{"compound": "Nb3TiC4", "space_group": "Cmmm", "method": "r2SCAN meta-GGA", "density of states within about 0.2 eV of the Fermi energy [states/eV per atom]": 0.343}
{"compound": "Ti2TaMo3", "space_group": "Cmmm", "method": "revTPSS", "remark": "doubtful: it includes the strain energy of another functional's geometry", "E_f [eV/atom]": -0.08}
{"compound": "Ta3Si", "space_group": "I4/mmm", "system": "lattice parameters set to Zr3Si values", "method": "r2SCAN meta-GGA", "bulk resistivity × MFP, basal plane [10⁻¹⁶ Ω m²]": 10.16, "ρλ product along [001] [10⁻¹⁶ Ω m²]": 12.40}
{"compound": "Sr3PbO4", "space_group": "Amm2", "method": "WC", "theoretical direct band gap [eV]": 1.968}
{"compound": "CaMn2Sb2", "space_group": "P2_1/m", "method": "DFT (PBEsol)", "density of states within about 0.2 eV of the Fermi energy [states/eV per atom]": 0.740, "spin polarization P close to the Fermi level [%]": -10.95, "shear modulus (VRH average) [GPa]": 31.54, "Hill-averaged Young's modulus [GPa]": 79.65, "highest spin magnetic moment among all atomic sites [μB]": 2.547, "Poisson's ratio from the Hill-averaged bulk and shear moduli": 0.263, "observed": "CaMn2Sb2 (trigonal CaAl2Si2-type, P-3m1): ordered moment = 2.8 μB (for Mn, neutron diffraction)"}
{"compound": "K2TaNbO6", "space_group": "Imm2", "system": "-2% (010) biaxial strain", "method": "r2SCAN meta-GGA", "remark": "doubtful: the cell's symmetry or starting geometry may have kept it from a lower structure", "strain energy per atom [meV per atom]": 10.34, "average in-plane stress (tensile positive) [GPa]": -7.495}
{"compound": "Ag2InScSe3S", "space_group": "P1", "method": "DFT (PBEsol)", "theoretical band-gap energy [eV]": 1.12}
{"compound": "NbRh", "space_group": "Cmmm", "method": "r2SCAN meta-GGA", "mass density [g/cm^3]": 10.34, "nearest-neighbor distance averaged over all atoms [Å]": 2.737, "a-axis lattice constant [Å]": 6.445, "cell parameter along the b axis [Å]": 6.819, "c lattice constant [Å]": 2.861, "avg. NN distance at the Nb site (11 neighbors) [Å]": 2.786}
{"compound": "Ga2S2Se", "space_group": "Cc", "method": "DFT (PBEsol)", "total (electronic + ionic) dielectric constant": 10.8}
{"compound": "SnGe4Pb", "space_group": "P3m1", "method": "DFT (PBEsol)", "theoretical band-gap energy [eV]": 0.00}
{"compound": "ZrPdAl2", "space_group": "Cmcm", "method": "DFT (PBEsol)", "lowest optical phonon frequency at Γ (imaginary shown as negative) [cm-1]": 108.0, "dimensionless electron–phonon coupling λel-ph": 0.307, "electron MFP at 300 K [nm]": 8.193}
{"compound": "InAsS", "space_group": "P2_1/m", "system": "+2.4% [100] uniaxial strain, lateral dimensions fixed", "method": "BEEF-vdW", "lowest optical phonon frequency at Γ (imaginary shown as negative) [cm-1]": 46.71}
{"compound": "GePb2C2Sn", "space_group": "I-4m2", "method": "LDA (VWN)", "density of states within about 0.2 eV of the Fermi energy [states/eV per atom]": 0.425}
{"compound": "MgNb2Ru3", "space_group": "P4/mmm", "method": "HSE06 hybrid DFT", "volume per atom [Å³/atom]": 15.5}
{"compound": "Li2MgBr3Cl", "space_group": "Amm2", "method": "HSE06 hybrid DFT", "ω_max(Γ) of the simulation cell [cm-1]": 343.6, "formation energy referenced to the Cmmm phases of Li2MgBr4 and Li2MgCl4 [meV per atom]": 5.043}
{"compound": "Cs2ThPbS4", "space_group": "P2/m", "method": "DFT (PBEsol)", "electron effective mass m* [m0]": 0.66}
{"compound": "BaCu2Ga2", "space_group": "I4/mmm", "method": "vdW-DF2", "volume per atom [Å³/atom]": 23.8}
{"compound": "HfAuAl", "space_group": "P-6m2", "method": "HSE06 hybrid DFT", "volume per atom [Å³/atom]": 18.1}
{"compound": "Ag3As11", "space_group": "Cm", "system": "+2% (001) biaxial strain, out-of-plane dimension fixed", "method": "HSE06 hybrid DFT", "remark": "without LO-TO splitting", "highest optical phonon frequency at Γ [cm-1]": 276}
{"compound": "Cd2MnI5Cl", "space_group": "Cm", "system": "+3% axial strain in the [100] direction", "method": "DSH", "theoretical band-gap energy [eV]": 3.95}
{"compound": "CaSn2", "space_group": "P-3m1", "system": "+4.5% uniaxial strain along [11-20], other dimensions held", "method": "DFT (PBEsol)", "stress along the uniaxial loading direction (positive for tension) [GPa]": 2.798}
{"compound": "RuRh2Ag", "space_group": "P4/mmm", "method": "DFT (PBEsol)", "product of resistivity and electron mean free path, averaged over directions [10⁻¹⁶ Ω m²]": 6.206, "bulk resistivity × MFP, basal plane [10⁻¹⁶ Ω m²]": 5.264, "ρλ product along [001] [10⁻¹⁶ Ω m²]": 9.660, "Poisson's ratio from the Hill-averaged bulk and shear moduli": 0.281, "longitudinal wave velocity of the polycrystalline aggregate [km/s]": 5.678, "isotropic aggregate VS [km/s]": 3.133}
{"compound": "BaPdSnSi2", "space_group": "I4mm", "method": "PET-OMAD-S (machine-learned potential)", "volume per atom [Å³/atom]": 21.8}
{"compound": "Lu2RuNi3", "space_group": "R-3m", "system": "-3.6% (10-10) biaxial strain", "method": "HSE06 hybrid DFT", "lowest optical phonon frequency at Γ (imaginary shown as negative) [cm-1]": 83.89}
{"compound": "RuPtRhAl3", "space_group": "Amm2", "method": "BLYP", "E_f [eV/atom]": -0.76}
{"compound": "Ba2RuInO6", "space_group": "Fm-3m", "method": "DFT-LDA", "remark": "not the ground state", "net magnetization [Bohr magnetons per atom]": 0.30}
{"compound": "AuAsO2", "space_group": "P21/m", "system": "-1.6% biaxial strain in the (001) plane", "method": "DFT (PBEsol)", "strain energy per atom [meV per atom]": 1.570, "average in-plane stress (tensile positive) [GPa]": -1.128}
{"compound": "ZnIn2Se4", "space_group": "P-42m", "system": "+1% (001) biaxial strain", "method": "PET-OMat-S (machine-learned potential)", "remark": "without LO-TO splitting", "highest optical phonon frequency at Γ [cm-1]": 198}
{"compound": "MgCuO2", "space_group": "Cmme", "system": "+3% axial strain in the [010] direction", "method": "r2SCAN+D3(BJ)", "volume per atom [Å³/atom]": 9.3}
{"compound": "Zr2NbMoC3", "space_group": "R3m", "method": "r2SCAN+D3(BJ)+SOC", "volume per atom [Å³/atom]": 13.0}
{"compound": "ZnScSe2", "space_group": "P4/mmm", "method": "PET-OMat-S (machine-learned potential)", "shear modulus (VRH average) [GPa]": 25.61, "Hill-averaged Young's modulus [GPa]": 68.14, "elastic stiffness c11 [GPa]": 122.8, "elastic stiffness c12 [GPa]": 53.12, "elastic stiffness c13 [GPa]": 41.67, "elastic stiffness c33 [GPa]": 92.54}
{"compound": "BaCaAuGa", "space_group": "R3m", "method": "TM", "remark": "doubtful", "avg. Fermi velocity vF [10⁵ m/s]": 3.534}